First-principles data

When Sn substituting for Nb (site 2 of 2) in Ta2Nb3VN6 (space group P-6m2) (1 in 12) is calculated with r2SCAN, the DOS near EF (about ±0.4 eV) is 0.267 states/eV per atom.
We ran PBEsol on a (110)-oriented Mn₂VNb surface (space group P4/mmm, tetragonal) (8.3 Å film) (remark: doubtful) and found that its DOS near EF (about ±0.2 eV) is 0.831 states/eV per atom, its spin polarization around the Fermi energy is -12.74 % and its maximum atom-resolved spin moment is 1.158 μ_B.
We ran r2SCAN+D4 on a neutral Sb-on-In antisite (site 3 of 5) in In5P2Sb3 (space group Cm) (40-atom cell, from the pure elements) and found that its E_form is 1.66 eV.
We ran r2SCAN on θ-Al2O3 (space group C2/m) and found that its formation energy is -3.35 eV atom⁻¹. As measured, Al2O3 (phase not stated) has a formation enthalpy of -1675 kJ/mol.
We ran PBEsol on a neutral zinc vacancy in Zn₂IrY₃Mg₃ (space group P31m, trigonal) (27-atom cell, from the pure elements) and found that its E_form is 0.99 eV.
We ran LDA on a (100)-oriented Au₂InSb surface (space group Pmmn, orthorhombic) (8.7 Å film) and found that its work function φ is 4.57 eV.
When neutral interstitial hydrogen in InTi₃N₂ (space group P6₃/mmc, hexagonal) (48-atom cell) is calculated with r2SCAN, the largest displacement of a host atom is 0.139 Å.
We ran r2SCAN on a substitutional arsenic impurity at the bismuth site (site 1 of 2) in Bi₂Ba₂O₇ (space group Imma, orthorhombic) (1 in 8) and found that its lattice parameter a is 7.938 Å, its lattice parameter b is 10.92 Å, its c-axis length is 8.111 Å, its average distance from the impurity site to the 6 nearest atoms is 1.894 Å and its volume change per atom is -2.725 %.
When RhNi3 (space group Pm-3m) is calculated with PBEsol, the elastic stiffness c12 is 191.6 GPa, the elastic stiffness c44 is 147.5 GPa, the maximum atom-resolved spin moment is 0.676 μ_B, the Hill-averaged Poisson ratio is 0.304, the longitudinal wave speed cL in a polycrystal is 6.050 km/s and the shear sound speed (polycrystalline) is 3.210 km/s.
We ran PBEsol on a (001)-oriented cubic GaV₄S₈ surface (4.8 Å film) and found that its maximum atom-resolved spin moment is 0.703 μ_B, its DOS near EF (about ±0.2 eV) is 0.282 states/eV per atom and its spin polarization around the Fermi energy is -11.21 %.
We ran PET-MAD-S 1.6+D3(BJ) (machine-learned potential) on a substitutional calcium impurity at the magnesium site in SnIn₂MgAs₄ (space group I4̄2m, tetragonal) (1 in 4) and found that its ΔE_sub is -0.34 eV.
When a (100)-oriented Rh₅Ta₄ surface (space group I4/mmm, tetragonal) (12.6 Å film) is calculated with HSE06, the DOS near EF (about ±0.2 eV) is 0.549 states/eV per atom.
We ran BEEF-vdW on tetragonal TiCaO₃ and found that its calculated E_gap is 2.37 eV. Experimentally, TiCaO3 (Pnma) has a band gap of 3.2 eV (powder, 295 K, UV-vis absorption).
When a neutral oxygen vacancy (site 4 of 4) in Ti₂WNbO₈ (space group Cmm2, orthorhombic) (24-atom cell, from the pure elements) is calculated with HSE06 (remark: doubtful: it includes the strain energy of another functional's geometry), the E_form is 5.74 eV.
When a substitutional zinc impurity at the tungsten site (8-fold site) in W₂As₃ (space group C2/m, monoclinic) (1 in 12) is calculated with HSE06, the DOS near EF (about ±0.4 eV) is 0.294 states/eV per atom.
When a (100)-oriented Mo₂WO₆ surface (space group P4₂/mnm, tetragonal) (9.8 Å film) is calculated with PBEsol+DMFT, the largest persistent d-electron local moment in the paramagnet is 0.447 μ_B, the maximum instantaneous local moment of a d shell is 1.713 μ_B and the effective mass enhancement is 1.330.
When a substitutional selenium impurity at the chlorine site (site 1 of 2) in YNa₂KCl₆ (space group R3, rhombohedral) (1 in 18) is calculated with RS-DDH (remark: doubtful), the calculated largest energy gap near the Fermi level is 3.839 eV.
We ran r2SCAN+D3(BJ)-ATM on a (100)-oriented AlCuPd₂ surface (space group I4/mmm, tetragonal) (8.0 Å film) (remark: doubtful) and found that its DOS near EF (about ±0.2 eV) is 0.367 states/eV per atom.
When ordered K₂.₅Rb₁.₅ThSe₄ (space group P1, triclinic) is calculated with HSE06, the ΔH_mix relative to K₄ThSe₄ (C2/m) and Rb₄ThSe₄ (C2/m) is 3.568 meV/atom.
We ran HSE06 on Pd2CuSn (space group P4/mmm) and found that its DOS near EF (about ±0.4 eV) is 0.391 states/eV per atom.
We ran MACE-MPA-0 (machine-learned potential) on a (110)-oriented AlZnCuPd surface (space group P4mm, tetragonal) (8.6 Å film) and found that its specific surface energy is 1.06 J/m2.
We ran rMS-RPBEl on a substitutional tellurium impurity at the chlorine site in InNa₃Cl₆ (space group R3̄, rhombohedral) (1 in 18) (remark: doubtful: it includes the strain energy of another functional's geometry) and found that its ΔE_sub is 2.80 eV.
We ran r2SCAN+D3(BJ) on a substitutional antimony impurity at the selenium site (next to 3 Mo) in Mo₃NbS₄Se₄ (space group Pmm2, orthorhombic) (1 in 8) and found that its DOS near EF (about ±0.4 eV) is 0.468 states/eV per atom.
When a neutral titanium vacancy in Ti₂Lu₂O₇ (space group C2/m, monoclinic) (33-atom cell, from the pure elements) is calculated with SevenNet-l3i5+D3(BJ) (machine-learned potential), the E_form is 15.85 eV.